First-principles data

* LiNbO3-type magnesium titanate [R3c], -1.5% uniaxial strain along [0001]: rigid-ion Morse (force field) mean atomic volume 10.2 Å³ per atom [experiment: unstrained MgTiO3 (R-3): volume 10.26 Å³/atom (diffraction)]
* BaAuNaTeSe [P2], -2.4% uniaxial strain along [010]: AM05 computed bandgap energy 2.13 eV
* SrBaO₄ [Pmmm], 1 + 1 superlattice: r2SCAN+D3(BJ)-ATM (remark: doubtful) hole effective mass (harmonic mean over directions) 1.028 mₑ
* SrAu2O2 [I41/amd]: r²SCAN hole effective mass (harmonic mean over directions) 0.360 mₑ, highest zone-center phonon frequency of the computed cell 550.9 cm^-1
* ZnMgTe₂ [Pmc2₁], +2.4% biaxial strain in the (100) plane: r2SCAN+D3(BJ)-ATM average ε∞ 6.189, long-wavelength refractive index n∞ averaged over polarisation directions 2.488
* ZrPtGe [P63mc]: LDA DOS within ~0.2 eV of EF 0.261 states/eV per atom
* Al₄Ga₃P₆Sb [R3m]: r²SCAN mean atomic volume 21.5 Å³ per atom
* Cs₂SF₄Cl₂ [I4/m]: PBEsol mean atomic volume 27.4 Å³ per atom
* HgMgAg₂F₆ [R3], on the lattice of Na2MgHgF6: r²SCAN avg. NN distance rNN 2.038 Å, ⟨dNN⟩ (Ag site, 6-fold coordination) 2.509 Å
* NaCu2PSe4 [I-42m]: r²SCAN formation energy -0.42 eV per atom
* In₄As₃Bi [Amm2]: PBEsol mean atomic volume 30.5 Å³ per atom
* PbRbSbCl₆ [P312]: LDA (remark: doubtful: it relaxed to a cell whose proportions differ from the given one's by over 8%) formation energy -1.35 eV per atom